Simulation summary

We ran PBEsol on SrAg₂S₂ [P-3m1] and found that its enthalpy of formation is -0.91 eV atom⁻¹. When NbCo₄Ge₃ [I4/mmm] is calculated with HSE06 (remark: doubtful: it relaxed to a cell whose proportions differ from the given one's by over 8%), the calculated band gap Eg is 0.00 eV. We ran r2SCAN on RbAu3S2 [C2/m] and found that its avg. 1NN shell distance (Au site) is 3.031 Å. When Ge₃SnSSe₃ [Cm] is calculated with PBEsol, the ρ_calc is 5.615 g/cm^3, the average nearest-neighbour interatomic distance is 2.654 Å, the a-axis length is 13.41 Å, the b is 3.951 Å, the unit-cell edge length c is 6.860 Å and the conventional-cell β is 99.78 °. We ran HSE06 on BaSeI [Immm] (on the lattice of BaSeBr) and found that its average nearest-neighbour interatomic distance is 3.001 Å and its average of the 4 shortest interatomic distances from the I site is 3.387 Å. When Au₂PSe [R-3m] is calculated with PET-OMAD-S (machine-learned potential), the enthalpy of formation is 0.11 eV atom⁻¹. When Sn₂PtSe₆ [C2/m] ((001)-plane biaxial strain: +2%, cell clamped out of plane) is calculated with HSE06, the calculated band gap Eg is 1.05 eV. In the lab, Ta2O5 (phase not stated) shows a band gap of 4.0 eV (n-type). We ran PBEsol on B-Ta2O5 [C2/c] (-1.5% uniaxial strain along [100]) and found that its calculated band gap Eg is 3.19 eV. In the lab, C26H26S2 (P-1) shows a volume of 9.44 Å³/atom (120 K, diffraction). When C₂₆H₂₆S₂ [P-1] is calculated with SevenNet-0+D3(BJ) (machine-learned potential) (remark: doubtful: it relaxed to a cell whose proportions differ from the given one's by over 8%), the volume per atom is 8.8 Å^3/atom. We ran evGW0@r2SCAN on CaAg2SnTe4 [I-42m] and found that its calculated band gap Eg is 1.56 eV. We ran rVV10 on C₂H₄N₂S₂ [P2₁/c] and found that its volume per atom is 12.2 Å^3/atom. We ran r2SCAN+rVV10 on Pd₃PtNi₆ [Cm] (Cm site ordering, fraction of unlike pairs = 41%) and found that its calculated band gap Eg is 0.00 eV. We ran SevenNet-0 (machine-learned potential) on Y₆As₅S [C2/m] (+1% equibiaxial strain in (001)) and found that its strain-induced change in total energy is 1.706 meV per atom and its mean biaxial stress (tension positive) is 1.109 GPa. We ran BLYP on BaSr₂SnO [P4/mmm] and found that its volume per atom is 31.1 Å^3/atom. When TaSbRh₆ [P4/mmm] is calculated with WC, the electronic DOS in a window of about ±0.2 eV centered on the Fermi energy is 0.615 states/eV per atom. When LuScH₂ClI₃ [P3m1] is calculated with rVV10, the volume per atom is 23.2 Å^3/atom.